DFT results

When scandium vanadium carbide (ScVC₂) (R3̄m) is calculated with r2SCAN meta-GGA, the volume is 10.4 A^3/atom.

When magnesium zinc sulfide (Mg₂ZnS₃) (C2/m) is calculated with r2SCAN+rVV10, the volume is 17.0 A^3/atom.

We ran DFT (PBE) on Mg₄MoSiO₉ (P4̄m2) and found that its volume is 18.9 A^3/atom.

We ran r2SCAN meta-GGA on uranium ruthenium boride (URuB₄) (Cmmm) and found that its volume is 10.2 A^3/atom.

When the Y-Co-Al compound Y₂Co₃Al (P3₁21) is calculated with r2SCAN meta-GGA, the volume is 16.7 A^3/atom.

We ran DFT (PBE) on skutterudite-type nickel triphosphide and found that its volume is 15.0 A^3/atom. Measurements on it find a volume of 14.92 Å³/atom (diffraction).

We ran DFT (PBEsol) on magnesium tantalum carbide (MgTa₃C₄) (Pm3̄m) and found that its volume is 10.9 A^3/atom.

When silver titanium fluoride (AgTiF₆) (P1̄) is calculated with r2SCAN meta-GGA, the volume is 13.9 A^3/atom. In the lab, it shows a volume of 14.10 Å³/atom (diffraction).